Calculated properties

## tetragonal Ga2 In1 P3 (#119), Si(Ga) defect, 1 in 10
MACE-MPA-0 (machine-learned potential) results
substitution energy E_sub: 0.86 eV

## monoclinic ordered Hf0.5Ti0.5SSe (#6), two-dimensional structure, 1 layer
DFT-LDA results
calculated bandgap: 0.00 eV

## Ac (actinium), film, in (110) orientation,, about 10 Å thick, with Y for the outermost Ac
GGA-PBEsol results
mean NN distance: 3.576 angstrom
vertical distance between the top and bottom atoms: 6.958 angstrom
nearest-neighbor distance between a substituted site and the rest of the film: 3.479 angstrom

## GaAl5P6 (C222)
PW91 results
calculated maximum bandgap in the neighbourhood of the Fermi energy: 1.657 eV
calculated electronic gap between occupied and empty levels: 1.657 eV

## trigonal ordered CdS0.25Se0.75 (#156), Bi(Se) defect (site 2 of 3), 1 in 12
GGA-PBEsol results
substitution energy E_sub: 2.40 eV

## CaTiO3 (Imma)
PBE+U results
volume: 11.7 Å^3/atom
expt.: CaTiO3 (Pnma): volume = 11.17 Å³/atom (298 K, diffraction)

## orthorhombic Mg1 O3 Zn2 (#71)
GGA-PBE results
calculated bandgap: 1.65 eV
expt.: Mg1 O3 Zn2 (alloy, P63mc): band gap = 3.99 eV (film, optical transmission)

## rhombohedral Hf1 S1 Se1 (#160), two-dimensional structure, 4 layers
GGA-PBEsol results
remark: doubtful
EA: 6.29 eV

## marcasite chromium diantimonide (010) surface, 6.8 Å film
GGA-PBEsol results
work function Φ: 4.58 eV

## SnSSe (P3m1), sheet, 3 layers
PBE+D3 results
remark: doubtful
EA: 5.21 eV

## tetragonal Hf1 O6 Ru1 Sr2 (100) surface (#87), 8.5 Å film
GGA-PBE results
EA: 4.17 eV

## zinc blende gallium(III) nitride (110) surface (#216), 4.8 Å film
HSE06 hybrid DFT results
calculated bandgap: 2.31 eV
expt.: bulk GaN (cubic, F-43m): band gap = 3.3 eV

## corundum-type Ti2O3 (R-3c), (0001) surface, 9.3 Å film
GGA-PBEsol results
mean NN distance: 1.927 angstrom
film thickness (nucleus to nucleus): 7.910 angstrom
shortest interatomic distance d_min: 1.819 angstrom

## CdI2-type hafnium diselenide
rSCAN results
remark: doubtful: it includes the strain energy of another functional's geometry
formation energy: -1.55 eV atom⁻¹

## WS3 (P4/ncc), neutral S-on-W antisite, 32-atom cell
GGA-PBE results
calculated electronic gap between occupied and empty levels: 0.000 eV
calculated maximum bandgap in the neighbourhood of the Fermi energy: 0.209 eV

## hexagonal Li1 Ni2 Tl1 (#194), Cd(Li) defect, 1 in 6
GGA-PBE results
density of states within about 0.4 eV of the Fermi energy: 0.707 states/eV per atom

## tetragonal As1 Cs1 Fe2 Si1 (100) surface (#107), 7.3 Å film
GGA-PBEsol results
work function Φ: 3.12 eV

## tetragonal Hf1 O6 Pb1 Sr1 Ti1 (#82)
GGA-PBEsol results
calculated bandgap: 2.52 eV

## monoclinic Al1 Cu1 I4 (#12)
PET-OMAD-S+D3(BJ) (machine-learned potential) results
formation energy: -0.72 eV atom⁻¹

## rhombohedral C3 Nb3 Ta1 (#160), Mo(Nb) defect (site 2 of 3), under +1.5% of biaxial strain in the (0001) plane (on the ordered crystal's own axes), 1 in 12
PET-OMAD-S (machine-learned potential) results
substitution energy E_sub: 0.54 eV

## orthorhombic Cu1 Ni1 Zn2 (110) surface (#47), 4.2 Å film
r2SCAN meta-GGA results
remark: doubtful
density of states within about 0.2 eV of the Fermi energy: 0.543 states/eV per atom

## cubic Co3 Ni1 Si8 (#221), Ge(Si) defect, 1 in 16
revPBE results
density of states within about 0.4 eV of the Fermi energy: 0.276 states/eV per atom

## rhombohedral Ni1 Si4 Ti1 (11-20) surface (#166), 7.3 Å film
PET-OMat-S (machine-learned potential) results
surface energy σ: 1.41 J m⁻²

## rhombohedral Cs2O (caesium oxide) (#166), (11-20)-oriented surface, 4.3 Å film
HSE06 hybrid DFT results
calculated bandgap: 1.48 eV
expt.: Cs2O (R-3m): band gap = 2.1 eV (n-type, approximate)

## trigonal ZrO2 (zirconium dioxide) (#164), N(O) defect, 5.56% N
r²SCAN+D3(BJ) results
calculated maximum bandgap in the neighbourhood of the Fermi energy: 2.103 eV
calculated electronic gap between occupied and empty levels: 1.060 eV
expt.: undoped ZrO2 (phase not stated): band gap = 5.8 eV

## trigonal Ga2 N1 P1 (#156)
GGA-PBE results
a-axis lattice constant: 3.555 angstrom
lattice parameter c: 5.899 angstrom

## orthorhombic Hf1 N3 Ti1 Zr1 (010) surface (#44), 8.9 Å film
revPBE results
density of states within about 0.2 eV of the Fermi energy: 0.446 states/eV per atom

## fcc indium
GGA-PBE results
volume: 27.1 Å^3/atom
expt.: In (I4/mmm): volume = 25.49 Å³/atom (diffraction)

## TiN (titanium mononitride), (001)-oriented surface, 18.8 Å film
GGA-PBE results
remark: doubtful: it includes the strain energy of another functional's geometry
surface energy σ: 1.12 J m⁻²

## monoclinic N4 Si2 Zr1 (#6)
PET-OMAD-S (machine-learned potential) results
formation energy: -1.15 eV atom⁻¹

## C54 titanium disilicide
AM05 results
remark: doubtful: it includes the strain energy of another functional's geometry
formation energy: -0.72 eV atom⁻¹
expt.: formation enthalpy = -42.9 kcal/mol (298 K)

## trigonal ordered NbS1.5Se0.5 (#156)
GFN1-xTB (tight binding) results
density of states within about 0.4 eV of the Fermi energy: 1.020 states/eV per atom